DFT results

GGA-PBEsol predicts that the (110) face of zinc-blende gallium arsenide (22.4 Å film) has a theoretical band gap of 0.50 eV. In the lab, bulk GaAs (sphalerite, F-43m) shows a band gap of 1.43 eV (at Γ). GGA-PBE gives the (101) face of Rb-Fe-Bi compound RbFe$_2$Bi$_2$ (space group I4/mmm) (3.5 Å film) a theoretical band gap of 0.00 eV. TPSS predicts that YCo$_2$Ni$_2$B (yttrium cobalt nickel boride) (space group C222) has a theoretical band gap of 0.00 eV. GGA-PBE predicts that a nanosheet of boron arsenide (space group P6$_3$/mmc) (2 layers) has a theoretical band gap of 0.26 eV. In the lab, bulk BAs (F-43m) shows a band gap of 1.8 eV (approximate value). PBE+D3(BJ) predicts that a nanosheet of monoclinic indium monoselenide (space group C2/m) (1 layer) has a theoretical band gap of 1.74 eV. In the lab, InSe (R3m) shows a band gap of 1.39 eV (nanostructure, 7 layers, 300 K, Photoluminescence). GGA-PBE predicts that the (010) face of Ti-W compound TiW (space group Cmmm) (4.5 Å film) has a theoretical band gap of 0.00 eV. HSE06@PBE predicts that SiGe (space group R$\bar{3}$m) has a theoretical band gap of 0.97 eV. In experiments on Si0.5Ge0.5 (alloy, amorphous), the optical gap is 1.45 eV (film, hydrogenated a-Si,Ge:H, about 50 at.% Ge, glow discharge, Tauc plot). SCAN gives TlScF$_4$ (thallium scandium fluoride) (space group P4/mmm) a theoretical band gap of 4.82 eV.